MACE-MPA-0 (machine-learned potential) run on InVSe4 (P21/c), +0.5% uniaxial strain along [010] finished: volume per atom = 22.5 Å³ per atom
GGA-PBE run on CaCl2-type CaBr2 (Pnnm), +1% uniaxial strain along [010], other dimensions held finished: electron effective mass m* = 0.80 mₑ
GGA-PBEsol run on Mo3Mn3Pt2 (P-6m2), +0.8% uniaxial strain along [1-100] finished: calculated Eg = 0.00 eV
GGA-PBE run on Ni2InSb (Immm), 4 GPa finished: a = 4.480 angstrom, unit cell dimension b = 4.481 angstrom, c-axis lattice parameter = 6.340 angstrom, mass per unit volume = 9.237 g/cc, mean nearest-neighbour distance = 2.744 angstrom, distance from nickel to the closest atom in its first coordination shell = 2.744 angstrom
rev-vdW-DF2 run on SnPb4SSe4 (I4mm), uniaxial [100] strain of +1% finished: calculated Eg = 0.00 eV
r2SCAN meta-GGA run on NaCuSe (P4/nmm) finished: volume per atom = 18.8 Å³ per atom; vs lab value: volume = 19.11 Å³/atom (diffraction)
DFT-LDA run on Be2Zn2S3Se (P3m1) finished: direction-averaged hole mass mh (harmonic mean) = 0.392 mₑ
GGA-PBEsol run on Fe2PtNi9 (P4/mmm), +1% biaxial strain in the (001) plane finished: magnetic moment per atom = 0.95 μ_B/atom
rigid-ion Morse (force field) run on MgZn3O4 (Pmm2) finished: volume per atom = 11.8 Å³ per atom
GFN1-xTB (tight binding) run on silicon carbide (SiC) (P6_3/mmc) finished: volume per atom = 15.5 Å³ per atom; vs lab value: SiC (R3m): volume = 10.33 Å³/atom (diffraction)
PET-MAD-S 1.6 (machine-learned potential) run on SrCd2As2 (P-3m1), +2% uniaxial strain along [1-100] finished: min. optical phonon freq. at Γ (imag. as negative) = 60.24 cm⁻¹
LAK run on W7Nb (P-4m2), uniaxial [100] strain of -0.8% finished: volume per atom = 16.6 Å³ per atom
GGA-PBE run on SnGeSe4, 2D sheet, +1.2% in-plane biaxial strain finished: E_vac − E_VBM = 5.93 eV
SevenNet-0 (machine-learned potential) run on LiCSe2 (P2_1/c) (remark: doubtful: it relaxed to a cell whose proportions differ from the given one's by over 8%) finished: ΔHf = -0.22 eV atom⁻¹
GGA-PBE run on fcc tungsten finished: volume per atom = 16.4 Å³ per atom; vs lab value: W (Im-3m): volume = 15.85 Å³/atom (diffraction)
vdW-DF-C09 run on ZrTiBr3Cl3 (P31m) finished: volume per atom = 25.3 Å³ per atom